Q: What does r²SCAN+U give for the strontium nickel rhodium oxide Sr<sub>3</sub>NiRhO<sub>6</sub> (space group No. 167)?
A: The maximum atomic magnetic moment μ<sub>max</sub> is 1.66 μ_B, the J<sub>s</sub> is 0.08 T, the abs((N_↑ − N_↓)/(N_↑ + N_↓)) at E<sub>F</sub> is 100 % and the energy advantage of parallel spin alignment over the best alternative arrangement is -38 meV per magnetic atom.

Q: What does r2SCAN give for perovskite calcium ferrate(IV) (space group No. 62) (remark: the magnetic order is undecided)?
A: The maximum atomic magnetic moment μ<sub>max</sub> is 3.43 μ_B, the J<sub>s</sub> is 0.00 T, the abs((N_↑ − N_↓)/(N_↑ + N_↓)) at E<sub>F</sub> is 0.0 % and the energy advantage of parallel spin alignment over the best alternative arrangement is -2 meV per magnetic atom.
As measured, CaFeO3 (Pnma) has an ordered moment of 3.5 μB (for Fe, the larger of two Fe moments, in a spiral model, at 15 K, by neutron diffraction, on a powder).

Task: estimate the r²SCAN+U result for Ca2CrRuO6 (space group P2_1/m, #11).
Answer: maximum atomic magnetic moment μ<sub>max</sub> 2.25 μ_B, J<sub>s</sub> 0.00 T and energy advantage of parallel spin alignment over the best alternative arrangement -135 meV per magnetic atom

Q: What does r2SCAN give for the silver copper fluoride AgCuF<sub>3</sub> (space group No. 74)?
A: The maximum atomic magnetic moment μ<sub>max</sub> is 0.77 μ_B, the J<sub>s</sub> is 0.19 T, the abs((N_↑ − N_↓)/(N_↑ + N_↓)) at E<sub>F</sub> is 100 % and the energy advantage of parallel spin alignment over the best alternative arrangement is 20.5 meV per magnetic atom.

Q: What does r2SCAN give for CeNiSn intermetallic (space group No. 62) (remark: the magnetic order is undecided)?
A: The maximum atomic magnetic moment μ<sub>max</sub> is 0.87 μ_B, the J<sub>s</sub> is 0.00 T, the abs((N_↑ − N_↓)/(N_↑ + N_↓)) at E<sub>F</sub> is 0.0 % and the energy advantage of parallel spin alignment over the best alternative arrangement is -3 meV per magnetic atom.

Q: What does r²SCAN+rVV10 give for the cesium chromium fluoride CsCrF<sub>4</sub> (space group No. 189)?
A: The maximum atomic magnetic moment μ<sub>max</sub> is 2.33 μ_B, the J<sub>s</sub> is 0.00 T and the energy advantage of parallel spin alignment over the best alternative arrangement is -22 meV per magnetic atom.

Q: What does r2SCAN give for TiNi<sub>6</sub>Al intermetallic (space group No. 123) (remark: the magnetic order is undecided)?
A: The maximum atomic magnetic moment μ<sub>max</sub> is 0.20 μ_B, the J<sub>s</sub> is 0.07 T, the abs((N_↑ − N_↓)/(N_↑ + N_↓)) at E<sub>F</sub> is 74 % and the energy advantage of parallel spin alignment over the best alternative arrangement is 2 meV per magnetic atom.

Task: estimate the r2SCAN result for the lead magnesium osmium oxide Pb<sub>2</sub>MgOsO<sub>6</sub> (space group No. 87) (remark: the magnetic order is undecided).
Answer: maximum atomic magnetic moment μ<sub>max</sub> 0.84 μ_B, J<sub>s</sub> 0.00 T, abs((N_↑ − N_↓)/(N_↑ + N_↓)) at E<sub>F</sub> 0.0 % and energy advantage of parallel spin alignment over the best alternative arrangement -3 meV per magnetic atom

Q: What does r2SCAN give for the rubidium nickel oxide Rb<sub>3</sub>NiO<sub>2</sub> (space group No. 152)?
A: The maximum atomic magnetic moment μ<sub>max</sub> is 0.82 μ_B, the J<sub>s</sub> is 0.00 T and the energy advantage of parallel spin alignment over the best alternative arrangement is -8 meV per magnetic atom.

Q: What does r2SCAN give for the lithium strontium neptunium nitride LiSrNpN<sub>3</sub> (space group No. 63)?
A: The maximum atomic magnetic moment μ<sub>max</sub> is 1.19 μ_B, the J<sub>s</sub> is 0.00 T and the energy advantage of parallel spin alignment over the best alternative arrangement is -34 meV per magnetic atom.

Task: estimate the r2SCAN result for Mn<sub>2</sub>Cu<sub>5</sub>Al intermetallic (space group No. 123).
Answer: maximum atomic magnetic moment μ<sub>max</sub> 3.80 μ_B, J<sub>s</sub> 0.91 T, abs((N_↑ − N_↓)/(N_↑ + N_↓)) at E<sub>F</sub> 20 % and energy advantage of parallel spin alignment over the best alternative arrangement 78 meV per magnetic atom

Task: estimate the r²SCAN+U result for the cobalt manganese indium oxide CoMnIn<sub>2</sub>O<sub>6</sub> (space group No. 146).
Answer: maximum atomic magnetic moment μ<sub>max</sub> 2.79 μ_B, J<sub>s</sub> 0.63 T and energy advantage of parallel spin alignment over the best alternative arrangement 6 meV per magnetic atom